First-principles data

Compound; Space group; observed; Method; Atomic volume [A^3/atom]
trigonal LaTiO₃; P3̄m1, trigonal; LaTiO3 (Pm-3m): volume = 12.05 Å³/atom (diffraction); MACE-MPA-0+D3(BJ) (machine-learned potential); 13.0